Computed values

According to GGA-PBEsol, orthorhombic Br2Hg5O4 (space group Ibam) has a lattice constant a of 6.164 Å, a lattice constant b of 11.89 Å and a lattice constant c of 11.69 Å. Experiment gives it a = 6.08, b = 11.89, c = 11.76 Å (diffraction, on the paper's own axes).
At the r²SCAN level, monoclinic Co4Fe3Ni2Pt3 (space group Pm) shows a lattice constant a of 6.451 Å, a lattice constant b of 2.794 Å and a lattice constant c of 8.400 Å.